DFT results

| Compound | Symmetry | System | Functional | Remark | Result | measured |
|---|---|---|---|---|---|---|
| dinickel germanide | P63/mmc | (11-20) biaxial strain, ε = +1% | DFT (LDA) | - | computed band gap 0.00 eV | - |
| Cu2GeHgS2Se2 | Fmm2 | - | DFT-PBEsol | without LO-TO splitting | top optical phonon 331 cm-1 | - |
| GeHfIrLi | F-43m | - | DFT-PBEsol | - | energy of formation -0.75 eV/atom | - |
| wolframite-type ScNbO4 | P2/c | +2% uniaxial strain along [001] | DFT-PBEsol | without LO-TO splitting | top optical phonon 804 cm-1 | - |
| Co2PdAl3 | P-3m1 | - | DFT-r2SCAN | - | net moment 0.28 μB/atom | - |
| Hg2CuTi-type CoSiTi2 | - | - | DFT (LDA) | - | bulk modulus 178 GPa | - |
| CdF6ScTl | P312 | - | DFT-r2SCAN | - | mean electron mass 0.70 m_e | - |
| TiSTe | P-3m1 | -1.5% biaxial strain in the (0001) plane | HSEsol | - | density of states within about 0.2 eV of the Fermi level 0.337 states/eV per atom | - |
| FeRh2Ti3 | P4/mmm | - | PET-OMat-S (machine-learned potential) | - | lowest optical phonon at the zone centre (negative if imaginary) 64.14 cm⁻¹ | - |
| Hf3InN4 | Pm-3m | - | BLYP | doubtful: it includes the strain energy of another functional's geometry | energy of formation -1.17 eV/atom | - |
| CrMoV10 | C2/m | - | DFT-HSE06 | doubtful: it relaxed to a cell whose proportions differ from the given one's by over 8% | volume 13.1 Å³/atom | - |
| AlAsGa3N3 | Cm | - | DFT-PBEsol | - | lowest optical phonon at the zone centre (negative if imaginary) 76.32 cm⁻¹ | - |
| Mo3N2 | R-3m | - | DFT-r2SCAN | - | lowest optical phonon at the zone centre (negative if imaginary) 110.6 cm⁻¹ | - |
| PtSn | P213 | - | DFT-HSE06 | - | volume 19.6 Å³/atom | PtSn (P63/mmc): volume = 19.81 Å³/atom (diffraction) |
| Ca2N2RhRu | Pmmm | - | PBEsol+DMFT | - | computed band gap 0.00 eV | - |
| MoRuTaV | P4mm | - | DFT-HSE06 | without LO-TO splitting | top optical phonon 336 cm-1 | - |
| MgNbI4 | R-3m | - | HSE06+D3(BJ) | doubtful: a missing or small moment may come from starting with too little spin, or none | density of states within about 0.2 eV of the Fermi level 0.327 states/eV per atom | - |
| cobalt phosphoselenide | Pmn21 | - | vdW-DF-cx | - | density of states within about 0.2 eV of the Fermi level 0.124 states/eV per atom | - |
| Cs2Pb2S2Se2Sr | C2/m | - | DFT (LDA) | - | hole mass (harmonic mean over directions) 0.813 m_e | - |
| In2Si | C2/m | - | DFT-PBEsol | - | density 6.340 g/cm³; mean distance to the nearest neighbour 2.810 Å; lattice constant a 11.15 Å; lattice constant b 3.547 Å; lattice constant c 7.436 Å; β of the conventional cell 113.3 ° | - |
| KLiMgS2 | I-4m2 | - | DFT-PBEsol | - | energy of formation -1.36 eV/atom | - |
| Ni2RhSn | P4/mmm | - | MACE-MPA-0 (machine-learned potential) | without LO-TO splitting | top optical phonon 220 cm-1 | - |
| AuGa7 | Fm-3m | - | DFT (LDA) | - | energy of formation -0.02 eV/atom | - |
| Sn2As2STe4 | P-3m1 | - | DFT (LDA) | - | elastic constant C33 56.97 GPa; elastic constant C44 43.92 GPa; Poisson's ratio (Hill average) 0.237 | - |
| L12 PbPt3 | - | - | BEEF-vdW | - | volume 18.0 Å³/atom | volume = 16.71 Å³/atom (diffraction) |
| Se3TaTeW | P3m1 | (0001) biaxial strain, ε = +3% | rVV10 | without LO-TO splitting | top optical phonon 260 cm-1 | - |
| zinc-blende SiGe | F-43m | +0.75% uniaxial strain along [110] | DFT-HSE06 | - | computed smallest direct gap 2.405 eV; energy relative to the unstrained cell 0.587 meV/atom; uniaxial stress, positive in tension 1.170 GPa | - |
| AsMo3 | Pm-3n | - | DFT-r2SCAN | - | lowest optical phonon at the zone centre (negative if imaginary) 94.09 cm⁻¹; electron-phonon coupling constant λ 0.776; electrons' mean free path at 300 K 3.849 nm | - |
| Ag2B2S2SeTe | C2 | (001) biaxial strain, ε = +2.4% | DFT-r2SCAN | - | lattice constant a 10.54 Å; lattice constant b 5.600 Å; lattice constant c 6.058 Å; density 5.551 g/cm³; mean distance to the nearest neighbour 2.173 Å; shortest distance from S to its first shell of neighbours 1.936 Å | - |
| Ag2GaS4Sc | I-4 | - | DFT-PBEsol | - | mean electron mass 0.90 m_e | - |
| Ca2NaOSb | P4/mmm | - | MACE-MPA-0+D3(BJ) (machine-learned potential) | - | bulk modulus 61 GPa | - |
| K2RbNbO4 | I-4 | - | MVS | - | computed band gap 4.41 eV | - |